Simulation summary

[HSE06 hybrid DFT] orthorhombic NbBa₃As₃O (space group Pnma): calculated band gap = 1.60 eV
[HSE06 hybrid DFT] monoclinic Nb₂Mg₄O₉ (space group P2₁/c): calculated band gap = 5.10 eV
[r2SCAN meta-GGA] cubic Tl₁₂Sb (space group Im3̄): calculated band gap = 0.00 eV
[r2SCAN+rVV10] orthorhombic La₄P₃S (space group Cmmm): calculated band gap = 0.00 eV
[HSE06 with spin-orbit coupling] orthorhombic CdAg₂SiS₄ (space group Pmn2₁): calculated band gap = 2.20 eV; vs measured: band gap 2.56 eV (powder, diffuse reflectance)
[r2SCAN+rVV10] monoclinic ZrIn₂Se₃ (space group P2₁/m): calculated band gap = 0.22 eV
[G0W0 with spin-orbit coupling] tetragonal InCd₂AgS₄ (space group I4̄2m): calculated band gap = 1.84 eV
[HSE06 hybrid DFT] tetragonal lithium indium oxide: calculated band gap = 3.39 eV; vs measured: band gap 4.0 eV (tetragonal, powder, UV-vis diffuse reflectance)